Compound & Space group & Case & Method & Remark & Result & expt. \\
\hline
Pt & Fm-3m & +0.75% biaxial strain in the (111) plane & MGGAC & - & (ρλ)_ab 4.195 10⁻¹⁶ Ω m²; c-axis resistivity scaling figure of merit (ρ$_{0λ}$) 3.559 10⁻¹⁶ Ω m² & - \\
tetragonal BaMg$_{2}$Sb$_{2}$ & #139 & - & LDA & - & calculated minimum vertical band gap 0.647 eV & - \\
tetragonal CaMgAsH & #129 & - & PET-OMAD-S (machine-learned potential) & without LO-TO splitting & highest phonon wavenumber at q = 0 (without LO–TO splitting) 903 cm^-1 & - \\
tetragonal MnAlSi & #107 & - & LDA & - & lowest Γ-point phonon frequency excluding acoustic modes (imaginary reported as negative) 313.6 cm^-1 & - \\
orthorhombic GaTaO$_{4}$ (gallium tantalate) & #65 & under uniaxial strain of +3% in the [100] direction, other dimensions fixed & rSCAN & - & E(ε) − E(0) 16.59 meV/atom; stress along the uniaxial loading direction (positive for tension) 16.41 GPa & - \\
tetragonal TiAlSe & #129 & - & PBEsol & - & density 5.010 g cm⁻³; ⟨d$_{NN}$⟩ 2.606 Å; lattice constant a 3.579 Å; c 7.961 Å; mean distance between the titanium site and the 9 closest atoms 2.745 Å & - \\
Pb4Cd2S3Se3 & C2/m & +2.25% uniaxial strain along [010] & GW (G0W0@r²SCAN) & - & calculated minimum vertical band gap 1.073 eV & - \\
tetragonal NaCaP & #129 & - & PBEsol+SOC & - & electron effective mass 0.24 m_0 & - \\
monoclinic ZnSiO$_{3}$ (zinc metasilicate) & #12 & - & r2SCAN & - & lowest Γ-point phonon frequency excluding acoustic modes (imaginary reported as negative) 110.1 cm^-1; average lattice thermal conductivity at 300 K 10.21 W/mK; direction-averaged lattice contribution to the thermal conductivity at 300 K with every element isotopically pure 10.36 W/mK & - \\
tetragonal BaSr$_{2}$SnO & #123 & - & r2SCAN & - & highest Γ-point phonon frequency of the simulation cell 253.2 cm^-1; mixing enthalpy with respect to Pm$\bar{3}$m Ba$_{3}$SnO and Pm$\bar{3}$m Sr$_{3}$SnO 27.91 meV/atom & - \\
tetragonal GaAl$_{2}$PAs$_{2}$ & #119 & under uniaxial strain of +2% in the [001] direction, other dimensions fixed & vdW-DF3-opt1 & - & E(ε) − E(0) 3.071 meV/atom; stress along the uniaxial loading direction (positive for tension) 2.224 GPa & - \\
3R-MoSe2 & R3m & - & HSE06+D3 & - & calculated bandgap 1.46 eV & MoSe2 (R3m): optical gap 1.54 eV (nanostructure, 1 layer, photoluminescence) \\
tetragonal KCd$_{2}$InSe$_{4}$ & #121 & +2% (001) biaxial strain & r2SCAN & without LO-TO splitting & highest phonon wavenumber at q = 0 (without LO–TO splitting) 220 cm^-1 & - \\
rhombohedral Na$_{2}$SrSnBr$_{6}$ & #146 & - & r2SCAN & - & density 3.656 g cm⁻³; ⟨d$_{NN}$⟩ 2.942 Å; lattice constant a 7.544 Å; c 20.23 Å; mean distance between the strontium site and the 6 closest atoms 3.063 Å & - \\
tetragonal Cu$_{3}$Si (tricopper silicide) & #139 & - & PBEsol & - & (ρλ)_ab 8.796 10⁻¹⁶ Ω m²; c-axis resistivity scaling figure of merit (ρ$_{0λ}$) 10.69 10⁻¹⁶ Ω m² & - \\
orthorhombic HfMoB$_{2}$ & #38 & - & optB88-vdW & - & N(E) within ~0.2 eV of E$_{F}$ 0.158 states/eV per atom; average v$_{F}$ 4.164 10⁵ m/s & - \\
tetragonal ScAuAg & #107 & -1% strain applied along the [110] axis & r²SCAN+SOC & - & N(E) within ~0.2 eV of E$_{F}$ 0.345 states/eV per atom; average v$_{F}$ 5.647 10⁵ m/s; E(ε) − E(0) 1.084 meV/atom; stress along the uniaxial loading direction (positive for tension) -1.879 GPa & - \\
orthorhombic In$_{4}$GaPAs$_{4}$ & #44 & -2.4% strain applied along the [010] axis & PET-OMat-S (machine-learned potential) & - & lowest Γ-point phonon frequency excluding acoustic modes (imaginary reported as negative) 43.62 cm^-1 & - \\
trigonal HfSeTe & #156 & +3% equibiaxial strain in (0001), other strain components zero & SCAN+rVV10 & - & calculated minimum vertical band gap 0.997 eV & - \\
SrAlF6 & Fm-3m & +3.6% biaxial strain in the (001) plane, other dimensions held & r2SCAN & - & ⟨d$_{NN}$⟩ 1.884 Å; shortest F–neighbor distance in the first coordination shell 1.792 Å; distance from F to its farthest first-shell neighbor 1.821 Å & - \\
tetragonal Sc$_{2}$Rh$_{4}$CuPtB$_{2}$ & #139 & - & mBEEF & - & average volume per atom 13.6 Å³/atom & - \\
tetragonal BSi$_{2}$As & #122 & - & B3PW91 & - & calculated bandgap 1.09 eV & - \\
orthorhombic MgSnPbTe$_{3}$ & #44 & - & r²SCANh & - & calculated bandgap 0.62 eV & - \\
tetragonal AgCuCdSnS$_{4}$ & #82 & - & HISS+SOC & - & calculated bandgap 1.58 eV & - \\